Calculated properties

Crystal	Space group	Case	Method	Remark	Result	expt.
BaNaNbO6Zr	F-43m	-	LDA	-	lattice constant a 8.100 Å; crystallographic density Dx 5.505 g/cm^3; mean distance to the closest neighbouring atom 2.163 Å	-
Al4PSb3	Pmm2	+1% biaxial strain in the (001) plane	MACE-MPA-0+D3(BJ) (machine-learned potential)	-	E_strain 1.296 meV/atom; mean biaxial stress (tension positive) 0.778 GPa	-
CdCl8Hg3	P-42m	-	HSE06@PBE	-	theoretical minimum direct band gap 3.098 eV	-
Pt3NiGeSi3	Pm	-	PET-OMat-S (machine-learned potential)	without LO-TO splitting	ω_max(Γ) 415 1/cm	-
B2Ga4N3Sb3	Cm	-	r2SCAN	-	cell volume per atom 16.9 Å³ per atom	-
CuSbSr	P63/mmc	+2% uniaxial strain along [0001]	r2SCAN	-	lattice constant a 4.500 Å; lattice parameter c 9.075 Å; crystallographic density Dx 5.696 g/cm^3; mean distance to the closest neighbouring atom 2.882 Å; shortest Sb–X distance (X in the first shell) 2.598 Å; longest Sb bond length in the first coordination shell 2.598 Å	unstrained CuSbSr (P63/mmc): a = 4.527, c = 8.752 Å (powder, X-ray diffraction)
B4CrW	P-6m2	-	optB86b-vdW	doubtful: it includes the strain energy of another functional's geometry	formation enthalpy -0.36 eV per atom	-
hexagonal BaCl2	-	-	LDA	-	bulk modulus 45 GPa	BaCl2 (Pnma): bulk modulus = 47.2 GPa